GaLaSi (space group #47) by r2SCAN+SOC -> volume 23 Å^3/atom
Hf3ZrRh2 (space group P4/mmm) by PET-MAD-S 1.6 (machine-learned potential) -> volume 19 Å^3/atom
orthorhombic platinum silicide, -2% strain applied along the [001] axis by DFT-PBEsol -> volume 15 Å^3/atom; vs lab value: unstrained PtSi (Pnma): volume = 14.79 Å³/atom (diffraction)
KSnS3 (space group P-1), -4.5% biaxial strain in the (001) plane by r2SCAN+D3(BJ)-ATM -> volume 25 Å^3/atom
Ga2PAs (space group P21/m) by GFN1-xTB (tight binding) -> volume 24 Å^3/atom
Na2KP (space group #59), (001) plane strained biaxially by -0.75% by DFT-PBEsol -> volume 27 Å^3/atom
GaAl2BaSi (space group #107) by vdW-DF3-opt2 -> volume 22 Å^3/atom
BaSrCo2Ga2Sn4 (space group Amm2) by PET-OMat-S (machine-learned potential) -> volume 24 Å^3/atom